First-principles data

1. CaCu₂SiS₄ (I4̄2m, no. 121): r2SCAN+rVV10 enthalpy of formation -1.00 eV per atom
2. TiRu₄Ga₅ (P3̄m1, no. 164): r²SCAN enthalpy of formation -0.28 eV per atom
3. Ti₇MoN₈ (R3̄m, no. 166): r²SCAN enthalpy of formation -1.73 eV per atom
4. Cs₂CuAlCl₆ (P1̄, no. 2): HSE06 enthalpy of formation -1.73 eV per atom
5. TiO₂ (Pmmn, no. 59), treated as non-magnetic: r²SCAN enthalpy of formation -3.26 eV per atom; vs lab value: TiO2 (P42/mnm): formation enthalpy = -943.9 kJ/mol (298 K, CODATA review of thermochemical data)
6. WMoGa₂B₂ (Pmmn, no. 59): revTPSS enthalpy of formation -0.33 eV per atom
7. Ti₂Ni₇ (P3̄1m, no. 162): r²SCAN enthalpy of formation -0.39 eV per atom
8. YPtSbO₆ (P3̄1c, no. 163): r²SCAN enthalpy of formation -1.97 eV per atom
9. Co3Al2O6 (C2/m): r2SCAN+U enthalpy of formation -2.13 eV per atom
10. ordered Hg₀.₅Cd₀.₅Te (I4̄2d, no. 122): r2SCAN+rVV10 enthalpy of formation -0.33 eV per atom
11. ScTiSi (P4/nmm): r²SCAN enthalpy of formation -0.74 eV per atom
12. W₁₀Ge₁₀Si₉ (P4̄, no. 81): r²SCAN enthalpy of formation -0.07 eV per atom
13. Mg₂Pt₃O₈ (R3̄m, no. 166): r²SCAN enthalpy of formation -1.34 eV per atom
14. CsAsSe₂ (P2₁/c, no. 14): r²SCAN enthalpy of formation -0.75 eV per atom
15. Na2SnGeP2 (Pm): r2SCAN+rVV10 enthalpy of formation -0.35 eV per atom
16. RbCuO₂ (Cmcm, no. 63): r2SCAN+rVV10 enthalpy of formation -1.16 eV per atom